DFT results

GGA-PBEsol run on Ti3Nb4N7 (R-3m), at 6 GPa finished: average volume per atom = 9.8 Å³ per atom
GGA-PBEsol run on Ca2Ta2O7 (Fd-3m), -0.8% uniaxial strain along [111] finished: average volume per atom = 12.8 Å³ per atom [observed: unstrained Ca2Ta2O7 (Fd-3m): volume = 12.67 Å³/atom (diffraction)]
r²SCAN+rVV10 run on OsF₂I₂ (Cmmm) finished: average volume per atom = 23.4 Å³ per atom
GFN1-xTB (tight binding) run on In3Ga3AsP5 (Pm) finished: average volume per atom = 25.5 Å³ per atom
PET-OMat-S (machine-learned potential) run on Y₄C₃ (I4̄3d), at 1.5 gigapascals finished: average volume per atom = 17.3 Å³ per atom
r2SCAN meta-GGA run on calcium hydride (P4₂/mnm) finished: average volume per atom = 15.7 Å³ per atom [observed: CaH2 (Pnma): volume = 12.25 Å³/atom (150 K, diffraction)]
GFN1-xTB (tight binding) run on NaCl-type indium phosphide, (001) in-plane biaxial strain of -1.5% finished: average volume per atom = 19.5 Å³ per atom [observed: unstrained InP (F-43m): volume = 25.41 Å³/atom (diffraction)]
r2SCAN meta-GGA run on SrAgSb (P6̄m2) finished: average volume per atom = 28.8 Å³ per atom [observed: SrAgSb (P63/mmc): volume = 27.93 Å³/atom (diffraction)]
GGA-PBEsol run on Ag₅Au₂ (I4/mmm), (100) in-plane biaxial strain of +2% finished: average volume per atom = 17.1 Å³ per atom
r²SCAN+rVV10 run on SnMoS4 (P2/m) finished: average volume per atom = 20.9 Å³ per atom
vdW-DF-C09 run on cesium hydride (Pm3̄m), (111) in-plane biaxial strain of +2% finished: average volume per atom = 26.6 Å³ per atom [observed: unstrained CsH (Fm-3m): volume = 32.40 Å³/atom (diffraction)]
GGA-PBEsol run on lithium niobate (R3m) finished: average volume per atom = 12.3 Å³ per atom [observed: LiNbO3 (R3c): volume = 10.62 Å³/atom (diffraction)]
HISS run on SiTe2 (Pa-3) finished: average volume per atom = 25.1 Å³ per atom
MEAM (force field) run on CrCo (Pnma) finished: average volume per atom = 11.3 Å³ per atom
r2SCAN meta-GGA run on SrCaMgIn7 (P-4m2) finished: average volume per atom = 28.0 Å³ per atom
HSE06+D3 run on carbon dioxide (P4₂/mnm), P42/mnm starting geometry (remark: doubtful: two programs disagree under rVV10) finished: average volume per atom = 15.2 Å³ per atom [observed: CO2 (Pa-3): volume = 14.82 Å³/atom (150 K, diffraction)]